MACE-MPA-0 (machine-learned potential) gives a sheet of TiPTe3 an enthalpy of formation of -0.35 eV/atom.
GGA-PBE predicts that wurtzite GaN (P63mc) (-1% uniaxial strain along [1-100]) has a volume per atom of 11.7 Å^3/atom. Experiment gives unstrained GaN (P63mc) a volume of 11.52 Å³/atom (diffraction).
PET-OMat-S (machine-learned potential) gives cubic HfZrFeAl (No. 216) a volume per atom of 17.0 Å^3/atom.
LDA predicts that trigonal Ge$_{2}$As$_{2}$Te$_{5}$ (No. 164) (-2% biaxial strain in the (0001) plane) has a volume per atom of 25.6 Å^3/atom.
GGA-PBEsol predicts that orthorhombic PdHg$_{2}$Zn (No. 25) (+3% biaxial strain in the (001) plane) has a cell length a of 3.178 angstrom, a b-axis length of 4.628 angstrom, a unit-cell parameter c of 4.791 angstrom, a density ρ of 13.50 g/cm³, a mean NN distance of 2.789 angstrom and a minimum first-shell coordination distance d$_{min}$ of Hg of 2.781 angstrom.
MACE-MPA-0 (machine-learned potential) predicts that Ta2W3Nb (Cmm2) has a K$_{0}$ of 266 GPa.
GGA-PBE gives monoclinic NbTiRu$_{2}$O$_{8}$ (No. 10) an enthalpy of formation of -1.86 eV/atom.
GGA-PBEsol gives rhombohedral K$_{4}$GaTaCl$_{12}$ (No. 166) (remark: doubtful) a m$_{e}$* of 1.63 m₀.
HSE06@PBE predicts that PbSnF4 (C2221) (-2% biaxial strain in the (010) plane) has a calculated band gap of 4.06 eV. Experimentally, unstrained PbSnF4 (fluorite, Fm-3m) has a band gap of 3.5 eV (quenched to room temperature).
r²SCAN predicts that orthorhombic ordered Ge$_{0.5}$Si$_{0.5}$O$_{2}$ (No. 44) (at 5 GPa) has a longest O bond length in the first coordination shell of 1.739 angstrom and a volume change of -12.79 %.
GGA-PBEsol predicts that an isolated sheet of GaSbSe$_{2}$Te (+3% biaxial strain in its plane) (remark: doubtful) has an ionization potential (IP) of 5.55 eV.
GGA-PBE predicts that Ru5Rh (P-6m2) has a volume per atom of 13.9 Å^3/atom.
r²SCAN gives hexagonal ScNbInC (No. 186) a volume per atom of 16.8 Å^3/atom.
PET-OMAD-S (machine-learned potential) gives monoclinic Te (No. 12) (at 4 GPa) an enthalpy difference with respect to the Pm$\bar{3}$m structure of -14.87 meV atom⁻¹.
GGA-PBEsol predicts that an isolated sheet of TiVTe$_{4}$ has a mean NN distance of 2.701 angstrom, a distance between the outermost atomic planes of 3.533 angstrom, a cell length a of 3.601 angstrom, a b-axis length of 6.189 angstrom and a mean Te-site bond distance (CN = 3) of 2.711 angstrom.
GGA-PBEsol predicts that orthorhombic MgTeO$_{4}$ (No. 63) has an enthalpy of formation of -1.53 eV/atom.
PBE+D3(BJ) gives hexagonal WSeTe (No. 186) (-1.5% biaxial strain in the (0001) plane) (remark: without LO-TO splitting) a highest optical phonon frequency at Γ of 283 cm^-1.
GGA-PBEsol predicts that monoclinic CoNi$_{7}$Si$_{3}$Ge (No. 6) (+2.4% uniaxial strain along [001]) has a cell length a of 4.902 angstrom, a b-axis length of 3.675 angstrom, a unit-cell parameter c of 7.239 angstrom, a density ρ of 7.981 g/cm³, a mean NN distance of 2.310 angstrom and a minimum first-shell coordination distance d$_{min}$ of Co of 2.292 angstrom.
AM05 gives monoclinic LaTi$_{2}$SbO$_{6}$ (No. 8) (at 8 GPa) an electronic DOS in a window of about ±0.2 eV centered on the Fermi energy of 0.175 states/eV per atom.
GGA-PBEsol gives TiMoSeS (P3m1) (+1.5% uniaxial strain along [11-20]) a volume per atom of 15.3 Å^3/atom.
PET-OMat-S (machine-learned potential) gives monoclinic Fe$_{4}$CoPt$_{2}$Ni (No. 8) (-0.75% biaxial strain in the (001) plane) an E$_{strained}$ − E$_{unstrained}$ of 1.045 meV atom⁻¹ and an average in-plane stress (tensile positive) of -1.795 GPa.
r²SCAN predicts that hexagonal FeB$_{3}$N$_{4}$ (No. 187) has an electronic DOS in a window of about ±0.2 eV centered on the Fermi energy of 0.153 states/eV per atom.
r²SCAN+rVV10 gives orthorhombic Nb$_{2}$O$_{5}$ (No. 59) an orientationally averaged effective hole mass (harmonic average) of 2.175 m₀.
RPBE gives GaAlP2 (P3m1) (P3m1 order with 12% unlike pairs) a volume per atom of 21.6 Å^3/atom.
RPBE gives NaLuHf2O6 (Pmm2) (remark: doubtful: it includes the strain energy of another functional's geometry) an enthalpy of formation of -2.88 eV/atom.
GGA-PBEsol predicts that tetragonal KMgYN$_{2}$ (No. 115) (at 3 GPa) (remark: doubtful) has an orientationally averaged effective hole mass (harmonic average) of 2.598 m₀.
GGA-PBE gives orthorhombic IrRh (No. 47) a volume per atom of 14.3 Å^3/atom.
MACE-MPA-0 (machine-learned potential) predicts that tetragonal YTaCu$_{2}$Si$_{4}$ (No. 99) (remark: without LO-TO splitting) has a highest optical phonon frequency at Γ of 325 cm^-1.
GGA-PBE gives an isolated sheet of GaSe a CBM depth below vacuum of 4.01 eV.
PW91 gives β-MnO2 (P42/mnm) (remark: not the ground state) a largest on-site spin moment of 2.691 μB. In experiments on it, the ordered moment is 2.34 μB (for Mn).
r²SCAN+rVV10 predicts that monoclinic HfVSe$_{4}$ (No. 10) has a total magnetic moment per atom of 0.19 μB per atom.
GGA-PBE gives cubic ordered LuSe$_{0.75}$S$_{0.25}$ (No. 221) a volume per atom of 21.7 Å^3/atom.